- lithium iron nitride (Ibam, no. 72): r2SCAN E_form -0.56 eV per atom
- LaFe₃Si₂ (P6/mmm, no. 191): r2SCAN total magnetic moment per atom 0.00 μ_B/atom
- NiSnO3 (R3c), ion: Cu, by: interstitial, directions: 1: a learned potential (on structures that it relaxed and DFT didn't) MLIP migration barrier of interstitial Cu along the lowest-energy path 1.26 eV
- KSr₂Ni₂Ir₄Si₄As₂ (I4/mmm, no. 139): r2SCAN average volume per atom 18.8 Å3/atom
- Sr₂Pt₆Si (R-3m, no. 166): r2SCAN G 47 GPa, E 126 GPa
- yttrium metaborate (P2₁/c, no. 14): r2SCAN+rVV10 G 60 GPa, E 158 GPa
- Heusler Ni₂ZnGe: PBEsol bulk elastic modulus 179 GPa
- BiMg₂ScO₆ (R3, no. 146): r2SCAN bulk elastic modulus 153 GPa
- BiScSn6O16 (C2/m): r2SCAN average volume per atom 12.3 Å3/atom
- Mg3Nb6O11 (P-3m1), (02-21) surface: r2SCAN (remark: may be polar) surface formation energy 1.89 J m-2
- K₂Zn₃Se₄ (P-4m2, no. 115): r2SCAN+rVV10 average volume per atom 24.6 Å3/atom
- Bi₃TiF₁₃ (P6₃/mcm, no. 193): r2SCAN average volume per atom 15.4 Å3/atom
- RbTaMoSe2S2 (Pmm2): r2SCAN+rVV10 average volume per atom 23.9 Å3/atom
- Cs2MgTe2 (P-4m2): r2SCAN+rVV10 total magnetic moment per atom 0.00 μ_B/atom
- CH4 (I-42m): r2SCAN+rVV10 calculated energy band gap 8.31 eV
- Tl₃V₅O₁₄(10-10) (P31m, no. 157): r2SCAN+U+rVV10 surface formation energy 0.64 J m-2
- Co24OsPt23 (Cm): r2SCAN largest atomic magnetic moment 2.22 μ_B, magnetization 1.04 T, unsigned degree of spin polarisation at EF 34 %, energy of the lowest non-ferromagnetic order relative to the ferromagnetic state 20 meV per magnetic atom
- Mo3Si4 (I4/mmm): r2SCAN (remark: +2.12 eV on another face) r2SCAN-calculated ΔΔE_ads(C − O) 3.14 eV
- BiBeO(PO4) (P21/c), (10-2) surface: r2SCAN ionization energy 6.47 eV
- LiSrMgGaSe4 (I-4): HSE06 calculated energy band gap 3.41 eV
- HfZr₃Fe₄Ge₂Si₂(011) (Pmm2, no. 25): r2SCAN surface formation energy 2.07 J m-2
- antimony(III) oxide (P-3m1, no. 164): r2SCAN+rVV10 average volume per atom 18.2 Å3/atom [experiment: Sb2O3 (Fd-3m): volume 17.10 Å³/atom (diffraction)]
- La₅Al₃Ti₃O₁₈ (P-1, no. 2), element: Cu: HSE06 avg. E_bind per interstitial Cu atom -2.32 eV, volumetric strain ΔV/V0 due to filling with Cu 1.1 %, calculated band gap after filling with copper 0.47 eV
- Al₂GeTe₂ (P2₁/m, no. 11): HSE06 calculated energy band gap 2.03 eV
- HfTa₂B₂C₂ (P-6m2, no. 187): r2SCAN average volume per atom 10.6 Å3/atom
- Mn₄Sn₃(101) (Pnma, no. 62), slab: large: RPBE energy of hydrogen adsorption with the revised Perdew–Burke–Ernzerhof (RPBE) functional -0.60 eV, energy of sulfur adsorption with the revised Perdew–Burke–Ernzerhof (RPBE) functional -1.83 eV, difference in energy of adsorption (H minus S) at the GGA-RPBE level 1.23 eV
- HfTaC₂ (P4/nmm, no. 129): r2SCAN E_form -0.90 eV per atom
- chromium monoboride (Pnma, no. 62): r2SCAN G 190 GPa, E 435 GPa
- YCuTe₂(0001) (P3m1, no. 156): r2SCAN+rVV10 (remark: may be polar) surface formation energy 0.41 J m-2
- Pt₄Cu₃Au₁₂(0001) (P6₃/m, no. 176), slab: large: RPBE energy of hydrogen adsorption with the revised Perdew–Burke–Ernzerhof (RPBE) functional -0.36 eV, energy of sulfur adsorption with the revised Perdew–Burke–Ernzerhof (RPBE) functional -0.78 eV, difference in energy of adsorption (H minus S) at the GGA-RPBE level 0.42 eV
- KLa₄Ti₁₂Bi₁₈ (C2/m, no. 12): r2SCAN+rVV10 elongation of the equilibrium morphology 1.04, ECS flatness 3.53, area fraction of the dominant facet family in the Wulff shape 66 %, weighted surface energy γ̄ (Wulff shape) 0.50 J m-2, ΔEf (5 nm particle) -0.408 eV per atom, degree of sphericity of the equilibrium crystal habit 0.70
- half-Heusler ZrNiGe (F-43m, no. 216), temperature: 300, doping: 20: r2SCAN n-type Fermi surface complexity factor Nv*K* at 10²⁰ cm⁻³ and 300 K 5.1, n-type power factor anisotropy at 300 K (best-axis peak over worst-axis value at the same doping) 1.0, complexity factor (p-type, 10²⁰ carriers/cm³, 300 K) 5.3, best-to-worst-axis S²σ ratio at 300 K, at the hole concentration that maximizes the best-axis S²σ 1.0